According to DFT (r2SCAN), Ag2CuAsS4 (I-4) has a cell length a of 5.696 Å, a cell length c of 10.34 Å, a calculated density of 4.774 g/cm³ and an average nearest-neighbor distance of 2.312 Å. According to DFT (r2SCAN), Ca2LaTaO6 (R-3) (+0.8% biaxial strain in the (0001) plane) has a cell length a of 5.974 Å, a cell length c of 14.17 Å, a calculated density of 5.641 g/cm³, an average nearest-neighbor distance of 2.113 Å, a shortest bond length from Ca to its first coordination sphere of 2.338 Å and a maximum distance from Ca to its first-shell neighbors of 2.520 Å. At the DFT (r2SCAN) level, AgInAt4 (I-4) shows a cell length a of 6.674 Å, a cell length c of 12.45 Å, a calculated density of 6.366 g/cm³, an average nearest-neighbor distance of 2.863 Å, a shortest bond length from In to its first coordination sphere of 2.850 Å and a maximum distance from In to its first-shell neighbors of 2.850 Å. According to r2SCAN+D3(BJ), CdSn3O4 (Amm2) (+2% biaxial strain in the (001) plane) has a cell length a of 3.945 Å, a lattice constant b of 7.619 Å, a cell length c of 9.227 Å, a calculated density of 6.376 g/cm³, an average nearest-neighbor distance of 2.183 Å and a shortest bond length from Cd to its first coordination sphere of 2.233 Å. At the r2SCAN+D3(BJ) level, SiSe2 (I-42d) shows a cell length a of 5.772 Å, a cell length c of 9.177 Å, a calculated density of 4.042 g/cm³, an average nearest-neighbor distance of 2.283 Å and a shortest interatomic distance involving Si of 2.283 Å. Measurements on SiSe2 (Ibam) find a density of 3.65 g/cm³. At the hybrid DFT (HSE06) level, ordered Mg0.2Zn0.8Se0.4Te0.6 (I-4m2) shows a cell length a of 4.269 Å, a cell length c of 29.93 Å, a calculated density of 5.031 g/cm³, an average nearest-neighbor distance of 2.589 Å, a shortest bond length from Mg to its first coordination sphere of 2.585 Å and a maximum distance from Mg to its first-shell neighbors of 2.585 Å. At the DFT-PBEsol level, Y2Ru2GeSi (P4mm) (at 4 GPa) shows a cell length a of 4.150 Å, a cell length c of 6.413 Å, a calculated density of 7.226 g/cm³, an average nearest-neighbor distance of 2.588 Å and an avg. NN distance at the Y site (10 neighbors) of 3.023 Å. At the DFT (r2SCAN) level, MgZr3N (magnesium zirconium nitride) (Pmmm) (-2.4% biaxial strain in the (100) plane) shows a cell length a of 3.369 Å, a lattice constant b of 4.320 Å, a cell length c of 6.335 Å, a calculated density of 5.620 g/cm³, an average nearest-neighbor distance of 2.400 Å and a shortest bond length from Zr to its first coordination sphere of 2.160 Å. According to hybrid DFT (HSE06), Rb2VCl3F (Immm) (+1.6% uniaxial strain along [001]) (remark: not the ground state) has a cell length a of 4.219 Å, a lattice constant b of 5.094 Å, a cell length c of 16.97 Å, a calculated density of 3.163 g/cm³, an average nearest-neighbor distance of 2.623 Å and a shortest bond length from F to its first coordination sphere of 2.109 Å. At the DFT-PBEsol level, BaO2 (barium oxide) (Cmcm) (-3.6% uniaxial strain along [010]) (remark: doubtful) shows a cell length a of 6.116 Å, a lattice constant b of 7.442 Å and an average lateral strain of 0.980 %. According to DFT-PBEsol, MgLa3Y2 (P4/mmm) (-0.75% uniaxial strain along [110]) has a cell length a of 3.628 Å, a cell length c of 14.51 Å, a calculated density of 5.380 g/cm³, an average nearest-neighbor distance of 3.485 Å, a shortest bond length from Mg to its first coordination sphere of 3.411 Å and a maximum distance from Mg to its first-shell neighbors of 3.628 Å. According to DFT (r2SCAN), kotulskite (PdTe) (P63/mmc) (-0.5% biaxial strain in the (0001) plane) has a cell length a of 4.163 Å, a cell length c of 5.767 Å, a calculated density of 8.979 g/cm³, an average nearest-neighbor distance of 2.803 Å, a shortest bond length from Pd to its first coordination sphere of 2.803 Å and a maximum distance from Pd to its first-shell neighbors of 2.884 Å. In experiments on unstrained PdTe (NiAs type, P63/mmc), a = 4.152, c = 5.67 Å. In experiments on unstrained PdTe (kotulskite, nickeline type, P63/mmc), the density is 9.18 g/cm³. At the r2SCAN+D3(BJ) level, ordered Sn0.75Ge0.25S0.5Se1.5 (P3m1) (+1.6% biaxial strain in the (0001) plane) shows a cell length a of 3.788 Å, a cell length c of 24.19 Å, a calculated density of 5.340 g/cm³, an average nearest-neighbor distance of 2.650 Å, a shortest bond length from Ge to its first coordination sphere of 2.618 Å and a maximum distance from Ge to its first-shell neighbors of 2.620 Å. At the HSE06+D3 level, Cl (Cmce) (at 2 GPa) shows a cell length a of 6.115 Å, a lattice constant b of 4.086 Å, a cell length c of 8.040 Å, a calculated density of 2.344 g/cm³, an average nearest-neighbor distance of 1.970 Å and a shortest bond length from Cl to its first coordination sphere of 1.970 Å. Experimentally, Cl (Cmce) has a = 6.145, b = 4.395, c = 8.154 Å (22 K, diffraction, on the paper's own axes). Experimentally, Cl2 (orthorhombic, Cmce) at ambient pressure has a density of 2030 kg/m³. At the DFT (r2SCAN) level, Sr2GeO4 (Ama2) (-3% biaxial strain in the (010) plane) shows a cell length a of 7.678 Å, a lattice constant b of 9.772 Å, a cell length c of 5.705 Å, a calculated density of 4.840 g/cm³, an average nearest-neighbor distance of 1.939 Å and a shortest bond length from O to its first coordination sphere of 1.752 Å. According to hybrid DFT (HSE06), Cd3Hg2ZnS6 (cadmium mercury zinc sulfide) (P3m1) has a cell length a of 4.116 Å, a cell length c of 20.22 Å, a calculated density of 5.574 g/cm³ and an average nearest-neighbor distance of 2.502 Å. At the DFT (r2SCAN) level, BeTe (P42/mnm) (+1% uniaxial strain along [110]) shows a cell length a of 6.900 Å, a cell length c of 4.008 Å, a calculated density of 4.755 g/cm³, an average nearest-neighbor distance of 2.430 Å, a shortest bond length from Be to its first coordination sphere of 2.428 Å and a maximum distance from Be to its first-shell neighbors of 2.483 Å. As measured, unstrained BeTe (zincblende, F-43m) has a density of 5.09 g/cm³ (calculated density). At the DFT (r2SCAN) level, AgGaTe2 (silver gallium telluride) (P-4m2) shows a cell length a of 4.333 Å, a cell length c of 6.535 Å, a calculated density of 5.857 g/cm³ and an average nearest-neighbor distance of 2.690 Å. Measurements on AgGaTe2 (chalcopyrite, I-42d) find a density of 6.05 g/cm³ (X-ray). According to DFT (r2SCAN), MgCaZn3O5 (Imm2) has a cell length a of 3.330 Å, a lattice constant b of 3.342 Å, a cell length c of 22.97 Å, a calculated density of 4.422 g/cm³ and an average nearest-neighbor distance of 2.005 Å. At the DFT (r2SCAN) level, Mg5SSe4 (Immm) (+3.6% uniaxial strain along [010]) shows a cell length a of 3.795 Å, a lattice constant b of 5.609 Å, a cell length c of 18.99 Å, a calculated density of 3.857 g/cm³, an average nearest-neighbor distance of 2.663 Å and a shortest bond length from Se to its first coordination sphere of 2.674 Å. At the DFT (r2SCAN) level, Ti6HfNb2In3 intermetallic (Cmmm) shows a cell length a of 4.781 Å, a lattice constant b of 14.29 Å, a cell length c of 6.558 Å, a calculated density of 7.381 g/cm³, an average nearest-neighbor distance of 2.838 Å and a shortest bond length from Ti to its first coordination sphere of 2.793 Å. According to DFT (r2SCAN), B-V2O5 (C2/c) (+3% biaxial strain in the (010) plane) has a cell length a of 12.20 Å, a lattice constant b of 4.546 Å, a cell length c of 5.503 Å, a calculated density of 4.075 g/cm³, an average nearest-neighbor distance of 1.689 Å and a shortest bond length from O to its first coordination sphere of 1.628 Å. Experiment gives V2O5 (C2/c) a = 11.964, b = 4.699, c = 5.325 Å (powder, on the paper's own axes). Experiment gives unstrained V2O5 (rhombic, Pmmn) a density of 3.357 g/cm³ (291 K). At the DFT-PBEsol level, Pb2SnSe3 (lead tin selenide) (P-3m1) shows a cell length a of 4.281 Å, a cell length c of 10.49 Å, a calculated density of 7.683 g/cm³ and an average nearest-neighbor distance of 3.015 Å. At the r2SCAN+D3(BJ) level, TiF (titanium fluoride) (R-3m) (+2% biaxial strain in the (0001) plane) shows a cell length a of 3.003 Å, a cell length c of 20.26 Å, a calculated density of 4.210 g/cm³, an average nearest-neighbor distance of 2.105 Å, a shortest bond length from F to its first coordination sphere of 2.105 Å and a maximum distance from F to its first-shell neighbors of 2.105 Å.